DFT results

GGA-PBE gives a neutral O vacancy defect (VO) (site 2 of 2) in glaserite-type K3NaCr2O8 (calculated in a cell of 28 atoms) a mean outward shift of the defect site's first shell of neighbours of 0.124 Å and a largest shift of a host atom of 0.132 Å.
GGA-PBEsol gives dipotassium sodium hexafluoroaluminate (space group Fm-3m) a volume of 13.4 Å³/atom. Experiment gives it a volume of 13.36 Å³/atom (diffraction).